henmilite (Ca2Cu[B(OH)4]2(OH)4) by a test of r2SCAN+rVV10's magnetic order (no splitting calculated) (remark: not an altermagnet) => mean altermagnetic splitting in HSE06 0.000 eV
NiGeO2 in P2_1 by r2SCAN+U => bulk modulus 19 GPa
AlSI in P2_1/m, (102) slab by DFT-r2SCAN => surface energy 0.04 J/m2
PrCoSi in P4/nmm by DFT-r2SCAN (remark: 4f levels left out) => theoretical band gap 0.00 eV
Hf2CoAs in P2_1/m by DFT-r2SCAN => bulk modulus 148 GPa
InIrO4 in P2_1/c by DFT-r2SCAN => density 8.74 g/cm³, energy above competing phases 24 meV/atom, cohesive energy 4.70 eV/atom, states at Fermi level 0.16 per eV per atom
beta-GaO(OH) in Pmn2_1 by DFT-r2SCAN => volume 7.9 Å³/atom [experimental value: GaO(OH) (Pnma): volume = 8.21 Å³/atom (303 K, diffraction)]
YMn2Ge2 in I4/mmm by r2SCAN with spin-orbit coupling in second variation => orbital moment of the most magnetic atom in r2SCAN 0.006 μB
SbSiTe3 in R-3 by diffusion Monte Carlo on cohesion (with LDA's fixed nodes, against r2SCAN) => correction by diffusion Monte Carlo to the cohesive energy 0.03 eV per atom
ZrV in Fd-3m by DFT-r2SCAN => density 6.50 g/cm³, energy above competing phases 55 meV/atom, cohesive energy 5.13 eV/atom, states at Fermi level 1.38 per eV per atom
wurtzite BP in P6_3mc by diffusion Monte Carlo on cohesion (with LDA's fixed nodes) => cohesive energy by diffusion Monte Carlo 5.16 eV per atom [experimental value: BP (F-43m): cohesive energy = 984 kJ/mol (heats of formation)]
ZnAlON in Pca21 by DFT-r2SCAN => density 4.61 g/cm³, energy above competing phases 9 meV/atom, cohesive energy 4.86 eV/atom
MgRhSb in F-43m, (111) slab by DFT-PBEsol => surface energy 0.99 J/m2
Th3Pt5 in P-62m by DFT-r2SCAN => shear modulus 41 GPa, Young's modulus 112 GPa
BaCoTeO6 in P312 by the RPA on the spins' coupling (on r2SCAN+U's orbitals) (remark: too small to rank the orders) => lead of parallel spins by the RPA 2 meV per magnetic atom
La3Ni4Si4 in Immm by DFT-r2SCAN => shear modulus 42 GPa, Young's modulus 113 GPa
Co9Si4B2 in I-42m by DFT-r2SCAN => largest atomic moment 0.85 μB, magnetisation 0.50 T, size of the spin polarisation at Fermi level 17 %, lead of parallel spins over the best other order 44 meV per magnetic atom
Ir4CuGa3 in I4/mmm by DFT-r2SCAN => bulk modulus 251 GPa
WFe15 in Pm-3m by DFT-r2SCAN => volume 11.8 Å³/atom
SnVO2 in C2/m by DFT-r2SCAN => volume 13.6 Å³/atom
Ba6ZrO8 in Fm-3m by QSGW => theoretical band gap 5.85 eV
Pr2IrB10 in Pbam by DFT-r2SCAN (remark: 4f moments left out) => magnetic moment 0.00 μB/atom
orthorhombic LaVO3 by DFT-r2SCAN => formation energy -3.29 eV/atom
CdZrF6 in Fm-3m by DFT-r2SCAN => magnetic moment 0.00 μB/atom